1. K1 La1 O6 Sn2 in P4/mmm, +1.5% biaxial strain in the (001) plane: DFT-PBE calculated smallest direct gap 1.469 eV
2. ordered Sn0.5Ge0.5Se in Pmn2_1, +3.6% biaxial strain in the (010) plane: r2SCAN+rVV10 calculated smallest direct gap 1.119 eV
3. In1 N3 Sc2 in Immm, on the lattice of YSc2N3: DFT (LDA) calculated smallest direct gap 1.515 eV
4. ordered Mg0.25Zn0.75O in Pm, at 6 GPa: DFT-r2SCAN calculated smallest direct gap 1.841 eV [observed: Mg0.25Zn0.75O (alloy, wurtzite, P63mc): band gap = 3.8 eV (film, 300 K, optical absorption)]